Simulation summary

formula	symmetry	case	functional	remark	result	experimental value
Zn₂YLaAs₂O₂	P2₁/m	2 + 2 superlattice	SevenNet-l3i5 (machine-learned potential)	-	volume 18.6 Å³/atom	-
GaAl₄Co₄Ge	P3̄m1	1 + 1 superlattice	SevenNet-l3i5 (machine-learned potential)	-	energy of formation -0.49 eV/atom	-
ordered Hf₀.₅Zr₀.₅S₀.₅Se₁.₅	Pm	-	r2SCAN+D3(BJ)	-	hole mass (harmonic mean over directions) 0.355 m_e; median energy of the optical transitions 3.638 eV	-
MnWTi	I4mm	-	optB86b-vdW	-	volume 14.0 Å³/atom	-
ScRbS₂	R3m	-	DFT-PBEsol	doubtful	hole mass (harmonic mean over directions) 0.536 m_e	-
B2 Mo₀.₅W₀.₅	-	1 + 1 superlattice	EAM (force field)	-	bulk modulus 295 GPa	-
Ag₂SiSTe₂	Cmc2₁	-	DFT-PBEsol	-	mean electron mass 0.11 m_e	-
Pt3Rh3Mg4In2	P4/mmm	1 + 1 superlattice	r2SCAN+D3(BJ)-ATM	doubtful	density of states within about 0.4 eV of the Fermi level 0.246 states/eV per atom	-
ordered Si₀.₅Sn₀.₂₅Ge₀.₂₅	P4̄m2	1 + 1 superlattice	DFT (r2SCAN)	-	elastic Debye temperature 394.1 K	-
PtIrCaGe₂	P4/nmm	-	hybrid DFT (HSE06)	-	computed band gap 0.00 eV	-
Pb2SeS	P4/nmm	2 + 2 superlattice	hybrid DFT (HSE06)	-	volume 28.0 Å³/atom	-
MnP-type PdGe	Pnma	-	PET-OMat-S (machine-learned potential)	-	volume 16.6 Å³/atom	volume = 15.75 Å³/atom (diffraction)
Hf₂ScP	Cmcm	-	MS0	-	density of states within about 0.4 eV of the Fermi level 0.771 states/eV per atom	-
AlNb₆Sb	Pm3̄	1 + 1 superlattice	DFT (r2SCAN)	-	density 8.178 g/cm³; mean distance to the nearest neighbour 2.643 Å; lattice constant a 5.234 Å; mean distance from Al to its 12 nearest neighbours 2.911 Å; mean distance from Sb to its 12 nearest neighbours 2.941 Å	-
ordered EuZn₂Si₁.₅Ge₀.₅	Amm2	-	DFT-PBEsol	-	lattice constant a 5.887 Å; lattice constant b 5.890 Å; lattice constant c 10.27 Å; density 6.739 g/cm³; mean distance to the nearest neighbour 2.573 Å; mean distance from Eu to its 16 nearest neighbours 3.240 Å	-
AlCoRuTa	F4̄3m	-	DFT (r2SCAN)	-	density of states within about 0.4 eV of the Fermi level 0.341 states/eV per atom; spin polarisation near the Fermi level 96.43 %; largest spin moment on one atom 1.156 μB	-
AgYTe₂	P3̄m1	-	hybrid DFT (HSE06)	-	energy of formation -1.12 eV/atom	-
FePrGe₃	I4mm	-	DFT-PBEsol	-	net moment 0.34 μB/atom	-
Rh6IrPt	P4/nmm	2 + 2 superlattice	DFT (r2SCAN)	-	computed band gap 0.00 eV	-
HgAuAgLi₂Hf	Pm	1 + 1 superlattice	HISS	-	computed band gap 0.00 eV	-
La₂SeSF₂	P2₁/m	2 + 2 superlattice	DFT (r2SCAN)	-	mean electron mass 0.47 m_e	-
CdHgMg4S2Te3Se	Cm	1 + 1 superlattice	PET-OMAD-S (machine-learned potential)	-	bulk modulus 43 GPa	-
PtIrCaSiGe	P2₁/m	2 + 2 superlattice	HSE12s	-	computed band gap 0.00 eV	-
ordered MoAs₀.₅P₀.₅	Pmm2	3 + 3 superlattice	DFT (r2SCAN)	-	mean distance from As to its 6 nearest neighbours 2.532 Å	-
NbVCrAl	Ama2	-	DFT-PBEsol	doubtful: the average over energy may be far from the value at the Fermi level itself, and can even change the other way	density of states within about 0.4 eV of the Fermi level 1.167 states/eV per atom	-
ZnIrTiMg	F4̄3m	-	SG4	-	energy of formation -0.42 eV/atom	-
MoNbAs₄	P2/m	1 + 1 superlattice	DFT (r2SCAN)	-	density of states within about 0.4 eV of the Fermi level 0.337 states/eV per atom	-
MoN₂	P6̄m2	-	DFT (LDA)	-	computed band gap 1.00 eV	-
Sn₂AuCuCa	P2/m	1 + 1 superlattice	DFT (r2SCAN)	-	density 7.811 g/cm³; mean distance to the nearest neighbour 2.749 Å; lattice constant a 4.983 Å; lattice constant b 4.366 Å; lattice constant c 10.61 Å; β of the conventional cell 97.73 °	-
ordered KSn₀.₅Ge₀.₅As₀.₅Sb₀.₂₅P₀.₂₅	Cm	1 + 1 superlattice	LAK	-	hole mass (harmonic mean over directions) 0.415 m_e	-
Y2Ir3Ga	R-3m	-	MACE-MPA-0 (machine-learned potential)	-	energy of formation -0.83 eV/atom	-
Cr₂WReTa₄	Pmm2	-	TM	-	density of states within about 0.4 eV of the Fermi level 0.765 states/eV per atom	-